First-principles data

SrCuGa₂Al(100) [I4̄m2, No. 119], thickness t = 10.5 Å / GGA-PBEsol / surface energy 1.10 J/m²
Zr₈Au(100) [I4/mmm, No. 139], thickness t = 9.5 Å / r2SCAN+SOC / surface energy 1.80 J/m²
Au₇Zn₂Ga₂(010) [Imm2, No. 44], thickness t = 6.2 Å / r2SCAN meta-GGA / surface energy 0.61 J/m²
BaMg₂O₃(100) [Immm, No. 71], thickness t = 3.5 Å / HSE06 hybrid DFT / computed smallest direct gap 3.523 eV
CdZn₃Se₂Te₂ [Amm2, No. 38], substitutional As on the Te site (next to 2 Cd and 2 Zn), 1 of 8 replaced / r2SCAN meta-GGA / lattice constant a 4.149 Å / lattice constant b 8.520 Å / lattice constant c 12.06 Å / mean distance from the doped site to its 4 nearest neighbours 2.487 Å / change in volume per atom -1.692 %
HfTiPdCu [P4mm, No. 99] / GGA-PBEsol / volume 15.7 Å³ per atom
V₁₀Ge₇ [P3̄1m, No. 162], neutral Ge self-interstitial, V-rich environment, 34 atoms per supercell / DFT-LDA (remark: doubtful: it includes the strain energy of another functional's geometry) / formation energy 1.02 eV
SrLa₂SnO₆ [P2₁/c, No. 14], substitutional Nb on the Sn site, 1 of 4 replaced / r2SCAN meta-GGA / lattice constant a 9.173 Å / lattice constant b 5.651 Å / lattice constant c 6.043 Å / mean distance from the doped site to its 6 nearest neighbours 2.099 Å / change in volume per atom -0.070 %
RuAl₃ [P4₂/mnm, No. 136], substitutional Si on the Al site (9-fold site), 1 of 24 replaced / BEEF-vdW (remark: doubtful: the moment doesn't fit the electron count, so bands are partly filled on this k-mesh) / computed gap between filled and empty levels 0.000 eV
Y₂CdSe₄ [I4₁/amd, No. 141], substitutional Bi on the Se site, 1 of 16 replaced / PBE0 (remark: doubtful) / computed widest gap near the Fermi level 0.706 eV / net spin moment of the cell 3 μB / largest spin moment on one atom 0.706 μB
LaRhPdGa₂ [P4/nmm, No. 129], neutral Rh vacancy defect, 30-atom supercell, referenced to the pure elements / rev-vdW-DF2 (remark: doubtful: it includes the strain energy of another functional's geometry) / formation energy 1.57 eV
Cs₂SnHgBr₆ [Fm3̄m, No. 225] / r2SCAN meta-GGA (remark: doubtful: the k-mesh, or the interpolation on it, may be too coarse) / lattice constant a 11.37 Å
Ga₄Al₃N₇ [Cm, No. 8], substitutional Mn on the Al site (site 2 of 3), 16.7% Mn substitution / GGA-PBEsol / net spin moment of the cell 4 μB / largest spin moment on one atom 3.117 μB
Ba₂Cu₂Cr₂TeS₅ [Pm, No. 6] / r2SCAN meta-GGA / net magnetic moment 0.50 μB per atom
Cs₁₀AgAuO₄Te₂ [I4/mmm, No. 139] / GGA-PBEsol / mean electron effective mass 0.52 electron masses
Ta6AlGe [Pm-3], Sb substituting for Ge, 1 in 4 / DFT-LDA (remark: doubtful: it includes the strain energy of another functional's geometry) / substitution energy 0.26 eV
ThRuSi3 [I4mm], (100) surface, 4.2 Å film / r2SCAN meta-GGA / surface energy 1.56 J/m²
Zn₈SSe₇ [P3m1, No. 156] / r2SCANh / computed widest gap near the Fermi level 2.549 eV / computed gap between filled and empty levels 2.549 eV
AlVO₄ [F4̄3m, No. 216], substitutional Ge on the vanadium site, 1 of 4 replaced / r2SCAN meta-GGA / substitution energy 5.62 eV
In₇PAsSb₅ [P1, No. 1], neutral Sb vacancy defect (site 3 of 5), 28-atom supercell, referenced to the pure elements / DFT-LDA (remark: doubtful: it includes the strain energy of another functional's geometry) / formation energy 2.54 eV
K₃BiO₄(100) [P1̄, No. 2], thickness t = 12.1 Å / r2SCAN meta-GGA / ionization potential 4.57 eV
LaCo₂ [Fd3̄m, No. 227] / GGA-PBEsol / lattice constant a 7.142 Å [experimental value: a = 7.449 Å]
Co6BGe2 [P-62m], neutral Co-on-Ge antisite, 27-atom cell, from the pure elements / HSE06 hybrid DFT (remark: doubtful: it includes the strain energy of another functional's geometry) / formation energy -0.78 eV
Sr2Au3Al4Sb [P-4m2], neutral H interstitial, 30-atom cell / GGA-PBEsol / density of states within about 0.4 eV of the Fermi level 0.392 states/eV per atom
Sc₂Pt₄AlGe(010) [Amm2, No. 38], thickness t = 8.8 Å / r2SCAN meta-GGA / mean distance to the nearest neighbour 2.565 Å / distance between the film's outermost nuclei 7.561 Å / shortest distance between two atoms 2.435 Å
Rb₂CaNiF₆ [Fm3̄m, No. 225], neutral F vacancy defect, cell size N_atoms = 30 / r2SCAN+rVV10 / net spin moment of the cell 5 μB / largest spin moment on one atom 1.764 μB
BaAlSnH(112̄0) [P3m1, No. 156], thickness t = 9.1 Å / PET-OMat-S (machine-learned potential) / surface energy 0.67 J/m²
D019 Mn₃Ga [P6₃/mmc, No. 194] / DFT-LDA (remark: not the ground state) / density of states within about 0.4 eV of the Fermi level 1.272 states/eV per atom / spin polarisation near the Fermi level -3.77 % / largest spin moment on one atom 2.874 μB [experimental value: ordered moment 2.4 μB (D0_19, for Mn)]
Sc₃Ru₂Pt(101) [P4/mmm, No. 123], thickness t = 12.2 Å / r2SCAN meta-GGA / mean distance to the nearest neighbour 2.675 Å / distance between the film's outermost nuclei 10.90 Å / shortest distance between two atoms 2.523 Å
TiRuSi [Pnma], (100) surface, 9.0 Å film / HISS / work function 4.82 eV
Cu₃Si₂(101̄1) [R3̄m, No. 166], thickness t = 9.3 Å / r2SCAN meta-GGA / density of states within about 0.2 eV of the Fermi level 0.296 states/eV per atom
Hf₂NbVN₄ [Cm, No. 8], neutral N vacancy defect (next to 4 Hf, 1 Nb and 1 V), 32-atom supercell, referenced to the pure elements / PET-OMAD-S (machine-learned potential) / formation energy 3.10 eV